Calculated properties

PtNi2IrGe2Si2 (Pm) by PBEsol -> mean atomic volume 13.8 Å³ per atom
sodium iodide (Fm-3m), under biaxial strain of -1% in the (111) plane by TPSS -> electron band mass 0.28 mₑ
Cs2CuInBr6 (P4/mmm) by PBEsol -> heat of formation -1.22 eV atom⁻¹
InGa3Se3S (P3m1), at a pressure of 1 GPa by PBE+D3(BJ) -> frequency of the lowest Γ-point optical mode (negative values denote imaginary frequencies) 27.78 cm⁻¹
Hf2SnO6 (P-3m1) by r2SCAN+rVV10 -> hole effective mass m_h* harmonically averaged over directions 0.959 mₑ
α-diplatinum silicide, uniaxial strain ε = +3.6% along [100] by PBE -> mean atomic volume 15.9 Å³ per atom [experiment: unstrained Pt2Si (I4/mmm): volume = 15.49 Å³/atom (diffraction)]
KLiTa2O6 (R3), under biaxial strain of +2.4% in the (0001) plane by rev-vdW-DF2 -> hole effective mass m_h* harmonically averaged over directions 1.591 mₑ
Ru3Ir2NiCu2 (C222) by PET-OMat-S (machine-learned potential) -> frequency of the lowest Γ-point optical mode (negative values denote imaginary frequencies) 74.41 cm⁻¹
Sr3ZrHf2O9 (P4/mmm), -2.25% biaxial (110) strain at constant perpendicular cell length by r2SCAN -> E_strain 20.20 meV/atom, ⟨σ_∥⟩ (tension positive) -10.54 GPa
PdIn2Zn (Pmm2) by MACE-MPA-0 (machine-learned potential) -> mean atomic volume 19.3 Å³ per atom
CsCl-type AgLi by PBEsol (remark: doubtful) -> mean Fermi speed 8.766 10⁵ m/s
GeSiO4 (Cmmm), uniaxial strain ε = +2% along [100] by r2SCAN -> largest Si–ligand distance in the first coordination shell 1.836 Å, average lateral strain -0.240 %